DFT results

Within first-order quasi-harmonic phonons in HSE06 (with r2SCAN's k-mesh correction), MgAl10GeN12 (P-42m) is found to have a V(300 K) from first-order QHA with HSE06 of 10.68 Å³/atom and a proportion of the positive thermal expansion contribution cancelled by negative-Grüneisen phonons at room temperature in HSE06 of 0.00 %. InAlSb2 (P-4m2) was studied in first-order quasi-harmonic phonons in HSE06 (with r2SCAN's k-mesh correction), where its V(300 K) from first-order QHA with HSE06 equals 32.22 Å³/atom and its proportion of the positive thermal expansion contribution cancelled by negative-Grüneisen phonons at room temperature in HSE06 equals 26 %. iron nitride (FeN) (F-43m) was studied in hybrid HSE06, at 300 K with vibrations, where its V(300 K) from first-order QHA with HSE06 equals 11.42 Å³/atom. Experiment gives it a volume of 9.99 Å³/atom (diffraction). Within first-order quasi-harmonic phonons in HSE06 (with r2SCAN's k-mesh correction), calcium silver tantalum oxide (Ca2AgTaO6) (P2_1/m) is found to have a V(300 K) from first-order QHA with HSE06 of 13.07 Å³/atom and a proportion of the positive thermal expansion contribution cancelled by negative-Grüneisen phonons at room temperature in HSE06 of 0.00 %. Within first-order quasi-harmonic phonons in HSE06 (with r2SCAN's k-mesh correction), ZnAl2GeN4 (Pmn21) is found to have a V(300 K) from first-order QHA with HSE06 of 10.96 Å³/atom and a proportion of the positive thermal expansion contribution cancelled by negative-Grüneisen phonons at room temperature in HSE06 of 0.00 %. AlSiCN (Pmn2_1) was studied in first-order quasi-harmonic phonons in HSE06 (with r2SCAN's k-mesh correction), where its V(300 K) from first-order QHA with HSE06 equals 10.44 Å³/atom and its proportion of the positive thermal expansion contribution cancelled by negative-Grüneisen phonons at room temperature in HSE06 equals 1 %. Within first-order quasi-harmonic phonons in HSE06 (with r2SCAN's k-mesh correction), ZrSiO4 (I4_1/amd) is found to have a V(300 K) from first-order QHA with HSE06 of 10.96 Å³/atom and a proportion of the positive thermal expansion contribution cancelled by negative-Grüneisen phonons at room temperature in HSE06 of 14 %. Experimentally, ZrSiO4 (I41/amd) has a volume of 10.91 Å³/atom (diffraction). Be2C (Fm-3m) was studied in first-order quasi-harmonic phonons in HSE06 (with r2SCAN's k-mesh correction), where its V(300 K) from first-order QHA with HSE06 equals 6.78 Å³/atom and its proportion of the positive thermal expansion contribution cancelled by negative-Grüneisen phonons at room temperature in HSE06 equals 0.00 %. In experiments on it, the volume is 6.77 Å³/atom (diffraction). Sc3SeS2 (P-3m1) was studied in first-order quasi-harmonic phonons in HSE06 (with r2SCAN's k-mesh correction), where its V(300 K) from first-order QHA with HSE06 equals 18.59 Å³/atom and its proportion of the positive thermal expansion contribution cancelled by negative-Grüneisen phonons at room temperature in HSE06 equals 0.00 %. Within first-order quasi-harmonic phonons in HSE06 (with r2SCAN's k-mesh correction), Ca3MoO6 (R-3) is found to have a V(300 K) from first-order QHA with HSE06 of 13.94 Å³/atom and a proportion of the positive thermal expansion contribution cancelled by negative-Grüneisen phonons at room temperature in HSE06 of 1 %. Within first-order quasi-harmonic phonons in HSE06 (with r2SCAN's k-mesh correction), strontium gallium phosphide (Sr3Ga2P4) (C2/c) is found to have a V(300 K) from first-order QHA with HSE06 of 25.26 Å³/atom and a proportion of the positive thermal expansion contribution cancelled by negative-Grüneisen phonons at room temperature in HSE06 of 0.00 %. ordered Ga0.5Al0.5N (P3m1) was studied in first-order quasi-harmonic phonons in HSE06 (with r2SCAN's k-mesh correction), where its V(300 K) from first-order QHA with HSE06 equals 10.97 Å³/atom and its proportion of the positive thermal expansion contribution cancelled by negative-Grüneisen phonons at room temperature in HSE06 equals 0.00 %.